r2SCAN predicts that calcium titanium tin oxide (CaTi2SnO6) (Amm2, orthorhombic) has a volume of 12.8 Å3/atom.
r2SCAN predicts that Th4Ge3N2 (I4/mmm, tetragonal) (remark: the magnetic order is undecided) has a maximum local moment m_max of 0.19 μB, a magnetic polarization J of 0.04 T, an absolute spin polarisation at the Fermi level of 21 % and a ferromagnetic stabilization energy relative to the lowest competing magnetic order of 0.4 meV per magnetic atom.
r2SCAN gives PbSb2O6-type SrSb2O6 (P-31m, trigonal) a bulk modulus B of 102 GPa.
r2SCAN predicts that the (210) surface of Ti2VIn (Fm-3m) has a work function φ of 3.97 eV.
r2SCAN predicts that the (10-10) surface plane of potassium iridium selenide (KIrSe2) (P-3m1, trigonal) has a surface energy of 0.58 J/m².
HSE06 predicts that ferroelectric TaLiO3 has a calculated bandgap of 5.42 eV. Experimentally, it has a band gap of 4.8 eV (powder, UV-vis diffuse reflectance).
r2SCAN gives Ca2Pt6Si3 (P-62m) a magnetic moment per atom of 0.00 μ_B/atom.
r2SCAN predicts that ZnBeSi2P4 (I-4, tetragonal) has a volume of 17.8 Å3/atom.
r2SCAN predicts that the (10-1) surface of Hf3CuSi3 (C2/m) has a surface energy of 2.16 J/m².
r2SCAN+rVV10 predicts that OsBr2F2 (Cmmm, orthorhombic) has a magnetic moment per atom of 0.00 μ_B/atom.
r2SCAN gives Fe8N (I4/mmm) a maximum local moment m_max of 3.02 μB, a magnetic polarization J of 2.43 T, an absolute spin polarisation at the Fermi level of 39 % and a ferromagnetic stabilization energy relative to the lowest competing magnetic order of 223.1 meV per magnetic atom. Experiment gives Fe8N (I4/mmm) an ordered moment of 2.8 μB (α'', powder, for Fe, 298 K, average over Fe sites, approximate, neutron diffraction) and a saturation magnetisation of 2.3 T (α'', 4.2 K).
r2SCAN+rVV10 predicts that cubic antiperovskite Ca3AsN has a volume of 21.1 Å3/atom. Experimentally, Ca3AsN (Pnma) has a volume of 21.45 Å³/atom (diffraction).
derived from G₀W₀@HSE06 gives silver cadmium aluminum telluride (AgCd2AlTe4) (I-42m, tetragonal) a G0W0 correction to the HSE06 band gap of 0.36 eV.
r2SCAN+U predicts that CoTe2O5 (Pnma) has an E_form of -1.22 eV atom⁻¹.
r2SCAN predicts that cobalt aluminum silicide (Co3Al3Si4) (Im-3m, cubic) has a bulk modulus B of 160 GPa.
r2SCAN gives intermetallic MnGaAl (P4/nmm, tetragonal) a density ρ of 5.64 g/cm3, an E_compound − E_competing phases of 51 meV/atom, a cohesive energy per atom of 3.40 eV atom⁻¹ and a density of states at the Fermi level of 0.35 per eV per atom.